Li5HF4 (R-3m), +3% biaxial strain in the (0001) plane, other dimensions held; r²SCAN; calculated smallest direct gap: 6.327 eV
rhombohedral P (R-3m), at 2 GPa; PBEsol+D3(BJ) (remark: without LO-TO splitting); highest zone-center phonon frequency: 555 cm-1; vs experiment: P (orthorhombic A17 black phosphorus, Cmce) at ambient pressure: highest zone-centre phonon 467 cm⁻¹ (Raman)
RhNiP (P-62m); OFR2 (remark: doubtful: it includes the strain energy of another functional's geometry); formation energy: -0.6 eV/atom
cubic TiOsTe (F-43m); BLYP; volume: 21 Å³/atom
alpha-quartz GeO2; PET-OMAD-S (machine-learned potential) (remark: without LO-TO splitting); highest zone-center phonon frequency: 898 cm-1; vs experiment: highest zone-centre phonon 960 cm⁻¹ (Raman)
monoclinic GaAlIn3BAs6 (Cm); GAM; formation energy: 0.1 eV/atom
trigonal Ba3Mg2Cu2As4 (P-3m1); evGW@r2SCAN; calculated band gap: 0.6 eV
pyrite-type SnO2 (Pa-3); PBEsol+D3 (remark: without LO-TO splitting); highest zone-center phonon frequency: 632 cm-1; vs experiment: SnO2 (rutile, P42/mnm): highest zone-centre phonon 776 cm⁻¹ (single crystal, B2g, Raman)
orthorhombic La3Zn2Si (Cmmm), on the lattice of La3Zn2Ga; GGA-PBEsol; density of states within about 0.2 eV of the Fermi level: 0.811 states/eV per atom; Drude plasma energy (mean over directions): 2.933 eV; resistivity times mean free path, ρλ (mean over directions): 20.25 10⁻¹⁶ Ω m²
delta-WN (P-6m2), +5.4% shear strain between [1-100] and [11-20]; optB86b-vdW; lowest optical phonon at the zone centre (negative if imaginary): 438.6 cm⁻¹
hexagonal Mg6PtIn2 (P-62m); MACE-MPA-0 (machine-learned potential); bulk modulus: 41 GPa
TeSe2 (C2); r2SCAN+D3(BJ) (remark: doubtful: two programs disagree under rev-vdW-DF2); lattice constant a: 7.637 Å; lattice constant b: 4.254 Å; lattice constant c: 5.331 Å; mean distance to the nearest neighbour: 2.484 Å; shortest distance from Se to its first shell of neighbours: 2.423 Å; longest distance from Se to its first shell of neighbours: 2.605 Å
L21 CrCo2In, on the lattice of TiCo2In; GGA-PBEsol; density of states within about 0.2 eV of the Fermi level: 1.215 states/eV per atom; mean Fermi velocity: 1.328 10⁵ m/s; spin polarisation near the Fermi level: 75.94 %; largest spin moment on one atom: 1.842 μB
trigonal GeGaAsSe (P3m1), on the lattice of GeGaAsS; r2SCAN+D3(BJ); mean distance to the nearest neighbour: 2.417 Å; mean distance from the Se site to its 3 nearest neighbours: 2.430 Å
hexagonal HfSi2 (P6_222); HISS; density of states within about 0.2 eV of the Fermi level: 0.270 states/eV per atom
tetragonal Ta5Rh (P4/mmm), -1% biaxial strain in the (001) plane; PBEsol+DMFT; largest lasting moment of a d shell in the paramagnet: 0.000 μB; largest instantaneous moment of a d shell: 1.256 μB; mass enhancement of the quasiparticles: 1.014
rhombohedral Bi2Te3 (R-3m), +3% uniaxial strain along [11-20], other dimensions held; HSE06+D3(BJ); calculated smallest direct gap: 0.521 eV; energy relative to the unstrained cell: 7.400 meV/atom; uniaxial stress, positive in tension: 2.351 GPa; vs experiment: unstrained Bi2Te3 (R-3m): smallest direct gap 0.18 eV
orthorhombic ScGe2 (Cmcm); r²SCAN; lattice constant a: 3.874 Å; lattice constant b: 15.03 Å; lattice constant c: 3.788 Å; density: 5.729 g/cm³; mean distance to the nearest neighbour: 2.681 Å; shortest distance from Sc to its first shell of neighbours: 2.799 Å
cubic Sc2PdAg (Fm-3m); PET-OMAD-S (machine-learned potential) (remark: without LO-TO splitting); highest zone-center phonon frequency: 234 cm-1
monoclinic Cs2Na2MgZnO4 (C2); r2SCAN+D3(BJ)-ATM; formation energy: -1.8 eV/atom
orthorhombic LiTlI2 (Cmcm); SevenNet-l3i5 (machine-learned potential); volume: 38 Å³/atom
orthorhombic HfZrO4 (Cmmm), at 3 GPa; r²SCAN; volume: 12 Å³/atom
tetragonal Mg2TeSe (P4/mmm), 1 + 1 superlattice; PET-OMAD-S+D3(BJ) (machine-learned potential); shear modulus (Hill average): 38.77 GPa; Young's modulus (Hill average): 95.94 GPa; Poisson's ratio (Hill average): 0.237; longitudinal speed of sound in a polycrystal: 4.845 km/s; transverse speed of sound in a polycrystal: 2.843 km/s; elastic Debye temperature: 334.4 K
monoclinic Ir2RhTe3S6 (C2/m); SCAN+rVV10 (remark: doubtful: it includes the strain energy of another functional's geometry); formation energy: -0.3 eV/atom